Calculated properties

Sr2BiI (R-3m)
functional: DFT-r2SCAN
effective mass of electrons: 0.39 m₀

IrIn2 (No. 225)
functional: DFT-PBEsol
average DOS within approximately ±0.4 eV of the Fermi level: 0.452 states/eV per atom

Ti4Co7Ge6 (No. 229), niobium-for-titanium substitution (Nb_Ti), sublattice concentration 1/8
functional: AM05
remark: doubtful: it includes the strain energy of another functional's geometry
energy of substitution: 0.81 eV

TaMoSe4 (Pm), sheet, 1 layer
functional: HSE06+D3(BJ)
calculated electronic band gap: 0.00 eV

InSeS (No. 14), mercury-for-indium substitution (Hg_In), sublattice concentration 1/8
functional: PET-OMAD-S (machine-learned potential)
energy of substitution: 1.56 eV

Ti4InSnC2(11-20) (No. 187), t_film = 7.8 Å
functional: HSE12s
remark: doubtful: it includes the strain energy of another functional's geometry
surface formation energy: 2.30 J/m2

ordered InP0.5Sb0.5(110) (No. 38), t_film = 3.6 Å
functional: N12
average DOS within approximately ±0.2 eV of the Fermi level: 0.347 states/eV per atom

NpPd2Si2 (No. 139), antimony-for-silicon substitution (Sb_Si), sublattice concentration 1/10
functional: mBEEF
remark: not the ground state
average DOS within approximately ±0.4 eV of the Fermi level: 1.010 states/eV per atom
spin polarization near the Fermi level: 44.96 %
net μ_spin per cell: 18.23 μB
maximum local spin moment: 3.754 μB

β-LiFePO4, neutral vacant iron site (Va_Fe), 28 atoms per supercell, pure elements as reference
functional: DFT-PBEsol
defect formation energy: 0.56 eV

In5P4Sb, (010) film, about 11 Å thick ({110} on the underlying cubic axes), with N for the outermost P
functional: TASK
calculated electronic band gap: 0.00 eV

BiSb3S3Te3 (No. 6), free-standing 2D crystal, N = 2 layers
functional: mTASK
calculated electronic band gap: 1.08 eV

ZrTiVN3 (No. 156)
functional: DFT-PBEsol
average DOS within approximately ±0.4 eV of the Fermi level: 0.534 states/eV per atom

Ta8W (No. 139), neutral interstitial hydrogen (H_i), supercell size: 27 atoms
functional: optPBE-vdW
average DOS within approximately ±0.4 eV of the Fermi level: 1.125 states/eV per atom

Bi3PS3(010) (No. 11), t_film = 8.1 Å
functional: DFT (LDA)
remark: doubtful: it includes the strain energy of another functional's geometry
surface formation energy: 0.54 J/m2

rocksalt GaAs
functional: DFT-PBEsol
cell volume per atom: 18.7 Å³/atom
observed: GaAs (F-43m): volume = 22.59 Å³/atom (diffraction)

PtNi6AgAl8 (No. 65), neutral antisite silver on the nickel sublattice (Ag_Ni) (site 3 of 3), supercell size: 32 atoms
functional: DFT-r2SCAN
average DOS within approximately ±0.4 eV of the Fermi level: 0.333 states/eV per atom

KTiPSe5 (P-1), neutral K interstitial, 32-atom cell, from the pure elements
functional: DFT-PBEsol
defect formation energy: -1.35 eV

LaScRhSi2 (No. 119), aluminum-for-silicon substitution (Al_Si), sublattice concentration 1/10
functional: BLYP
remark: doubtful: it includes the strain energy of another functional's geometry
energy of substitution: 0.43 eV

Ge7S2Te5 (Cm), neutral Ge vacancy (site 1 of 7), 56-atom cell
functional: DFT-r2SCAN
average outward displacement of the defect's nearest neighbors: 0.040 angstrom
maximum host-atom displacement Δr_max: 0.490 angstrom

Y2RhSi2 (P4/mbm), (100) surface, 6.5 Å film
functional: DFT-PBEsol
calculated electronic band gap: 0.00 eV

Co3NiCu4 (No. 42)
functional: PET-OMat-S (machine-learned potential)
cell volume per atom: 11.4 Å³/atom

Sr2Cu3ZnSn4 (C222), Al substituting for Sn (site 1 of 3), 1 in 12
functional: DFT-PBEsol
average DOS within approximately ±0.4 eV of the Fermi level: 0.354 states/eV per atom

Al8PAs5Sb2 (Pm)
functional: DFT-r2SCAN
lattice parameter a: 9.988 angstrom
b-axis length: 4.086 angstrom
lattice parameter c: 10.01 angstrom

LaIrIn4 (No. 51), neutral vacant lanthanum site (Va_La), supercell size: 24 atoms
functional: DFT-r2SCAN
remark: doubtful: the average over energy may be far from the value at the Fermi level itself, and can even change the other way
average DOS within approximately ±0.4 eV of the Fermi level: 0.288 states/eV per atom

monoclinic GeO2 (P21/c), (001) surface, 4.4 Å film
functional: DFT-HSE06
surface formation energy: 1.46 J/m2

La2Hf3O9 (No. 197), indium-for-hafnium substitution (In_Hf), sublattice concentration 1/6
functional: DFT-HSE06
calculated widest band gap in the vicinity of the Fermi level: 2.400 eV
calculated electronic gap between occupied and empty levels: 1.823 eV
net μ_spin per cell: 1 μB
maximum local spin moment: 0.430 μB

NbPt2(110) (No. 71), t_film = 4.6 Å
functional: DFT-PBEsol
surface formation energy: 2.04 J/m2

CuRhF6 (No. 148), aluminum-for-rhodium substitution (Al_Rh), sublattice concentration 1/4
functional: DFT-HSE06
calculated widest band gap in the vicinity of the Fermi level: 2.295 eV
calculated electronic gap between occupied and empty levels: 0.316 eV
net μ_spin per cell: 8 μB
maximum local spin moment: 1.133 μB

Ca6ZrSe8 (No. 225), neutral vacant selenium site (Va_Se) (6-fold site), supercell size: 30 atoms
functional: DFT-r2SCAN
average outward displacement of the defect's nearest neighbors: -0.011 angstrom
maximum host-atom displacement Δr_max: 0.016 angstrom

Fe2Te (No. 164)
functional: r2SCAN+rVV10
remark: doubtful
cell volume per atom: 19.1 Å³/atom

Be12Fe (No. 139)
functional: DFT-r2SCAN
average DOS within approximately ±0.4 eV of the Fermi level: 0.196 states/eV per atom

FePd2Ni6(001) (No. 12), t_film = 10.8 Å
functional: vdW-DF-cx
average DOS within approximately ±0.2 eV of the Fermi level: 1.229 states/eV per atom
spin polarization near the Fermi level: -74.67 %
maximum local spin moment: 2.873 μB